Formula & Symmetry & Case & Theory & Remark & Result & experiment \\
\hline
4Ha-TaSe₂ & - & -1% biaxial strain parallel to (0001) & r2SCAN+D3(BJ) & - & DOS within ~0.4 eV of E_F 0.624 states/eV per atom; E_strain 3.136 meV per atom; average in-plane normal stress (+ tensile, − compressive) -2.334 GPa & - \\
triclinic ordered ScClI₀.₅Br₁.₅ & P1, No. 1 & - & rVV10 & - & bulk modulus 15 GPa & - \\
Ba2ScO3 & Immm & +1.5% uniaxial strain along [001] & DFT (r2SCAN) & - & DOS within ~0.2 eV of E_F 0.121 states/eV per atom; E_strain 1.607 meV per atom; uniaxial tensile stress (negative in compression) 1.817 GPa & - \\
InGa4AlP6 & P3m1 & - & DFT-PBEsol & - & harmonic mean of the directional hole effective masses 0.326 mₑ; polycrystalline shear modulus in the Voigt-Reuss-Hill approximation 45.95 GPa; Young's modulus E in the Hill approximation 115.9 GPa; elastic modulus C11 147.1 GPa; elastic modulus C12 52.99 GPa & - \\
rhombohedral MgB & R3̄m, No. 166 & - & DFT-PBEsol & - & volume 12.5 A^3/atom & - \\
orthorhombic WP₂ & Cmc2₁, No. 36 & -2% biaxial strain parallel to (001) & r2SCAN+SOC & - & volume 14.4 A^3/atom & unstrained WP2 (Cmc21): volume = 14.64 Å³/atom (diffraction) \\
cubic ordered Cd₂Sn₀.₅Si₀.₅O₄ & F4̄3m, No. 216 & - & rMS-RPBEl & - & volume 13.4 A^3/atom & - \\
2H-Si₀.₅Ge₀.₅ & - & pressure: 4 GPa & DFT (r2SCAN) & without LO-TO splitting & top zone-centre optical mode 431 cm-1 & Si0.5Ge0.5 (diamond-type random alloy, Fd-3m): highest zone-centre phonon = 490 cm⁻¹ (film, 300 K, Raman scattering) \\
hexagonal Ti₃Co₂Cu₃ & P6̄2m, No. 189 & - & EAM (force field) & - & polycrystalline shear modulus in the Voigt-Reuss-Hill approximation 31.69 GPa; Young's modulus E in the Hill approximation 86.00 GPa; elastic modulus C11 118.6 GPa; elastic modulus C12 84.63 GPa; elastic modulus C13 90.39 GPa; elastic modulus C33 140.3 GPa & - \\
orthorhombic ordered Mg₀.₅Hg₀.₅S & Pmc2₁, No. 26 & - & SOGGA11 & - & volume 26.2 A^3/atom & - \\
Au2Al2STeSe2 & C2 & - & DFT-PBEsol & doubtful & harmonic mean of the directional hole effective masses 0.603 mₑ & - \\
monoclinic ordered MoSe₀.₅Te₁.₅ & Pm, No. 6 & +3% strain applied along the [100] axis & DFT (LDA) & - & DOS within ~0.2 eV of E_F 0.410 states/eV per atom; E_strain 7.100 meV per atom; uniaxial tensile stress (negative in compression) 3.333 GPa & - \\
MnNi3Ga2 & P-3m1 & - & r2SCAN+SOC & - & DOS within ~0.2 eV of E_F 0.569 states/eV per atom; largest single-site spin moment (m_max) 3.787 μ_B; maximum absolute m_orb over all atomic sites 0.016 μ_B & - \\
chalcopyrite MgSiAs2 & I-42d & at 2 GPa & PBEsol+D3(BJ)-ATM & without LO-TO splitting & top zone-centre optical mode 415 cm-1 & - \\
monoclinic ordered AcLuTe₂.₅S₀.₅ & Cm, No. 8 & -0.8% biaxial strain parallel to (010) & DFT-PBEsol & without LO-TO splitting & top zone-centre optical mode 215 cm-1 & - \\
triclinic FeN₄ & P1̄, No. 2 & - & DFT (r2SCAN) & doubtful: the average over energy may be far from the value at the Fermi level itself, and can even change the other way & DOS within ~0.4 eV of E_F 0.233 states/eV per atom & - \\
tetragonal Al₂B₃N₅ & I4̄m2, No. 119 & -1% biaxial strain parallel to (100) & DFT-PBEsol & without LO-TO splitting & top zone-centre optical mode 1135 cm-1 & - \\
orthorhombic In₂Ga₃BAs₆ & Pmm2, No. 25 & - & PET-OMat-S (machine-learned potential) & - & Debye temperature derived from elastic moduli 294.9 K & - \\
tetragonal MgAgZn₂ & I4̄m2, No. 119 & - & DFT-PBEsol & - & DOS within ~0.2 eV of E_F 0.245 states/eV per atom; avg. Fermi velocity v_F 10.61 10⁵ m/s; polycrystalline shear modulus in the Voigt-Reuss-Hill approximation 19.68 GPa; Young's modulus E in the Hill approximation 54.53 GPa; elastic modulus C11 98.79 GPa; elastic modulus C12 65.04 GPa & - \\
Cu2Sb-type MnAlGe & P4/nmm, No. 129 & pressure: 10 GPa & hybrid DFT (HSE06) & doubtful & lowest q = 0 optical phonon frequency ν_opt (minus sign if imaginary) 120.0 cm-1 & - \\
orthorhombic HfSi₂GeO₈ & Cmm2, No. 35 & - & DFT-PBEsol & doubtful: two programs disagree under PBEsol & static relative permittivity 33.9 & - \\
rhombohedral GaTe & R3̄m, No. 166 & - & TM & - & calculated band gap 0.31 eV & GaTe (C2/m): band gap = 1.69 eV (298 K) \\
rhombohedral B₅PAsSb₃ & R3m, No. 160 & -0.75% biaxial strain parallel to (101̄0) & DFT (r2SCAN) & - & lowest q = 0 optical phonon frequency ν_opt (minus sign if imaginary) 72.73 cm-1 & - \\
rhombohedral MgS & R3m, No. 160 & - & DFT-PBEsol & without LO-TO splitting & top zone-centre optical mode 369 cm-1 & MgS (Fm-3m): highest zone-centre phonon = 240 cm⁻¹ (infrared spectroscopy) \\